monoclinic As2 Sn1 Te3 Y6 (C2/m) by r²SCAN+rVV10 → Sn-site Vzz 1.32 ×10²¹ V/m², quadrupole asymmetry parameter for tin 0.11, As-site Vzz -1.15 ×10²¹ V/m², quadrupole asymmetry parameter for arsenic 0.65, abs(CQ) for As 8.62 MHz, highest nuclear quadrupole resonance frequency of arsenic 4.61 MHz
Ba2Cu4Zn5 (C2/m) by DFT (r2SCAN) → V/N 20 Å³ per atom
triclinic Ge1 Pd6 Pt2 (P-1) by DFT (r2SCAN) → lightness in the CIE L*a*b* color space 85, a* coordinate in CIELAB color space 0.00, CIELAB yellow-blue coordinate b* 4, chroma (C*ab) 4
orthorhombic Ru3 Sc2 W1 (Cmmm) by DFT (r2SCAN) → mean Bader atomic volume of scandium 9.7 Å^3, mean Bader atomic volume of tungsten 15.2 Å^3, mean Bader atomic volume of ruthenium 20.0 Å^3
orthorhombic Co2 Fe1 Ni1 (Cmme) by DFT (r2SCAN) → interband ε2 at 0.5 eV 51, interband ε2 at 0.75 eV 34, interband ε2 at 1 eV 28, interband ε2 at 1.25 eV 27, interband ε2 at 1.5 eV 26, interband ε2 at 2 eV 24
BiRh2Se2 (P21/m) by DFT (r2SCAN) → interband ε2 at 3 eV 14, interband ε2 at 5 eV 6.6
rhombohedral Ag1 Au4 Mg2 Sr1 (R-3m) by DFT (r2SCAN) → shortest Mg–Au distance 2.72 Å, shortest Ag–Au distance 2.76 Å, shortest Sr–Au distance 3.27 Å
tetragonal Mg1 N4 W1 Zn2 (I-42m) by DFT (r2SCAN) → DOS effective mass md* of the conduction band 0.75 m₀, 300 K effective density of conduction-band states NC 1.6e+19 per cm³, energy separation between the two lowest conduction bands 0.56 eV, hole effective mass 1.3 m₀, DOS effective mass m*_DOS (holes) 2.3 m₀, Nv at room temperature 9e+19 per cm³
mu-Ta6Fe7 by DFT (r2SCAN) → Fe–Fe nearest-neighbor distance 2.44 Å, Ta–Ta nearest-neighbor distance 2.58 Å, shortest Ta–Fe distance 2.72 Å
monoclinic CHN5O2 (P21) by r²SCAN+rVV10 → average Bader charge of C 1.46 e, average Bader charge of H 0.56 e, average Bader charge of O -0.46 e, average Bader charge of N -0.22 e
monoclinic C14H12MnN2O6 (P21/c) by r²SCAN+rVV10 → modulus of rigidity 10.9 GPa, elastic modulus 28.4 GPa, Poisson's coefficient ν 0.30, D_calc 1.72 g cm⁻³, bulk modulus B 11.3 GPa, elastic anisotropy (universal index) 17
Hf6PtSn2 (P-62m) by DFT (r2SCAN) → bulk modulus 133 GPa
MnPt6Al (P4/mmm) by DFT (r2SCAN) → resistivity × MFP, worst axis 8.64 ×10⁻¹⁶ Ω m², transport spin polarization 17 %
cubic Ba2 Pt1 Sr6 (Fm-3m) by DFT (r2SCAN) → modulus of rigidity 6.6 GPa, elastic modulus 16.8 GPa, Poisson's coefficient ν 0.27, D_calc 3.49 g cm⁻³, bulk modulus B 12.1 GPa, elastic anisotropy (universal index) 1.4
LaRh3Bi2 (P21/m) by DFT (r2SCAN) → Re εr at 633 nm wavelength -0.67, Im(ε) at 633 nm 15
CoC6O2N6H8 (C2/m) by r²SCAN+rVV10 → V/N 10 Å³ per atom; vs observed: volume 10.98 Å³/atom (293 K, diffraction)